How well do first-principles methods describe In(TeO3)F (P21/c)?

Volume: calculated: r²SCAN 14.83 Å³/atom; HSE06+D3 14.22 Å³/atom; r2SCAN+rVV10 14.29 Å³/atom | expt.: 14.35 Å³/atom (293 K, diffraction)